1. SiO$_{2}$ (silicon dioxide) (P6$_{2}$22): r2SCAN m$_{e}$* 0.52 m0; vs expt.: SiO2 (amorphous): electron mass 0.5 m_e (film, tunnelling effective mass, thermally grown thin oxide, Fowler-Nordheim tunnelling)
2. Ba$_{5}$Se$_{2}$I$_{6}$ (C2/m): rev-vdW-DF2 m$_{e}$* 0.84 m0
3. C$_{3}$H$_{12}$AlN (R3m), +1.2% biaxial strain in the (11-20) plane: HSE06+D3 m$_{e}$* 1.61 m0
4. NiAs-type MgTe (P63/mmc), +3% biaxial strain in the (0001) plane: M06-SX m$_{e}$* 0.27 m0
5. alpha-lead monoxide, +6.75% shear strain between [100] and [001]: HISS m$_{e}$* 0.34 m0
6. Li2CsAsI6 (R-3): r2SCAN (remark: doubtful) m$_{e}$* 1.48 m0
7. RbIn$_{2}$GaI$_{4}$ (P2/m): PBEsol (remark: doubtful) m$_{e}$* 0.29 m0
8. In$_{2}$Ga$_{3}$P$_{5}$ (Cm), +1.2% uniaxial strain along [010]: r2SCAN m$_{e}$* 0.11 m0
9. NbF$_{5}$ (niobium pentafluoride) (P4/n): EV93 (remark: doubtful) m$_{e}$* 3.90 m0
10. RuAs$_{4}$ (C222$_{1}$): HSE12s+SOC m$_{e}$* 0.39 m0
11. spinel ZnGa2O4 (Fd-3m): TASK m$_{e}$* 0.30 m0
12. Ag$_{2}$SnSSe$_{2}$ (Cmc2$_{1}$): r2SCAN (remark: doubtful: the gap is so narrow that the bands may be inverted) m$_{e}$* 0.06 m0
13. AgCd$_{2}$AlTe$_{4}$ (I-42m): PBEsol m$_{e}$* 0.08 m0
14. Bi2S2Te (R3m): rev-vdW-DF2 m$_{e}$* 0.23 m0
15. Al$_{4}$SiC$_{4}$ (P6$_{3}$mc): PBEsol+D3(BJ) m$_{e}$* 0.32 m0
16. C6Br6 (P21/c): BEEF-vdW m$_{e}$* 0.66 m0
17. BaGe$_{7}$P$_{12}$ (R-3): PBEsol m$_{e}$* 0.62 m0
18. NaLaTi$_{2}$O$_{6}$ (sodium lanthanum titanate) (P4/mmm), -2% biaxial strain in the (100) plane: r2SCAN (remark: doubtful) m$_{e}$* 0.65 m0
19. K$_{3}$AlF$_{6}$ (potassium hexafluoroaluminate) (I4/mmm): vdW-DF-cx m$_{e}$* 0.57 m0
20. C6H18SSi2 (C2/c), at 2 GPa: r²SCAN+rVV10 m$_{e}$* 0.55 m0
21. CI$_{2}$Se$_{4}$ (Pna2$_{1}$), at 4 GPa: r²SCAN+D3(BJ) m$_{e}$* 0.38 m0
22. PbCdTe$_{2}$ (P3m1): PBEsol m$_{e}$* 0.30 m0
23. C$_{14}$H$_{18}$Ag$_{2}$Cl$_{4}$N$_{2}$ (C2/m), +1.5% biaxial strain in the (001) plane: r²SCAN+D3(BJ) (remark: doubtful) m$_{e}$* 1.30 m0
24. CdB$_{2}$O$_{4}$ (cadmium metaborate) (I4/m), on the lattice of MgB2O4: r2SCAN m$_{e}$* 0.55 m0
25. C4H4I2 (P-1): r²SCAN+D3(BJ) m$_{e}$* 1.54 m0
26. ScOF (scandium oxyfluoride) (Pmmn): rev-vdW-DF2 (remark: doubtful) m$_{e}$* 1.83 m0
27. Y2ScInN4 (C2/m): LDA m$_{e}$* 0.37 m0
28. KAlO$_{2}$ (potassium aluminate) (P6$_{3}$/mmc): r2SCAN m$_{e}$* 0.50 m0
29. Sr$_{3}$Mg$_{2}$Cu$_{2}$As$_{4}$ (P-3m1): r2SCAN m$_{e}$* 0.63 m0
30. InB2N3 (P63/m): optB88-vdW m$_{e}$* 0.30 m0
31. Pb3STe2 (Immm), -1.5% biaxial strain in the (010) plane: PBEsol (remark: doubtful) m$_{e}$* 0.13 m0
32. wurtzite ZnSe (P63mc), -3% uniaxial strain along [11-20]: PBEsol m$_{e}$* 0.10 m0; vs expt.: unstrained ZnSe (F-43m): electron mass 0.13 m_e